First-principles data

HfTi2N2 in Immm, no. 71, (010) face by DFT (r2SCAN) => surface energy γ 1.94 J m-2
ZrSi2O6 in C2/c, no. 15, (110) face by G₀W₀@r2SCAN, with the vacuum from r2SCAN (remark: about 1.4 eV more on a face of like energy) => E_vac − E_CBM (G0W0, most stable face) 0.93 eV, ionisation energy of the most stable surface (G₀W₀) 9.21 eV
CaFe4B4 in P42/n, no. 86 by DFT (r2SCAN) => formation energy from the elements -0.26 eV atom⁻¹
Sc3PtGe3 in C2/m by DFT (r2SCAN) => magnetic moment per atom 0.00 Bohr magnetons per atom
Y16Al15MoO48 in P-1, no. 2 by r2SCAN0 => ρ 5.50 g/cm^3, energy relative to competing phases 10 meV atom⁻¹
MgRuSn2 in Cmcm, no. 63 by r2SCAN+rVV10 => ρ 7.69 g/cm^3, energy relative to competing phases 12 meV atom⁻¹, E_coh 4.04 eV atom⁻¹, total density of states (TDOS) at E_F 0.23 per eV per atom
VAu4 in I4/m, no. 87, (231) face by DFT (r2SCAN) => electron work function 4.81 eV
Cd3BeTe4 in P-43m, no. 215, (110) face by r2SCAN+rVV10 => CBM depth below vacuum (semi-local functional) 3.64 eV, ionization potential (semilocal DFT) 5.51 eV
rhombohedral sodium niobate in R3c, no. 161 by DFT (r2SCAN) => formation energy from the elements -2.74 eV atom⁻¹ [expt.: NaNbO3 (orthorhombic perovskite, Pbcm): formation enthalpy = -1299 kJ/mol (powder, 298 K, oxide melt solution calorimetry with thermochemical cycle)]
tetradymite Bi2Te2S, (0001) face by r2SCAN+D4 => ionization potential (IP) 5.50 eV
Na3SbSe3 in P213, no. 198, Se-site As by the study of a defect in HSE06 (on r2SCAN+rVV10's structures) => depth of the defect donor level from the conduction band edge (HSE06 hybrid functional) 1.67 eV, HSE06 defect acceptor level above the VBM 1.22 eV, HSE06 depth of the defect's deepest level from the nearer band edge 1.22 eV
Ca2Os3B5 in C2, no. 5 by DFT (r2SCAN) => ρ 8.38 g/cm^3, energy relative to competing phases -101 meV atom⁻¹, E_coh 6.39 eV atom⁻¹, total density of states (TDOS) at E_F 0.32 per eV per atom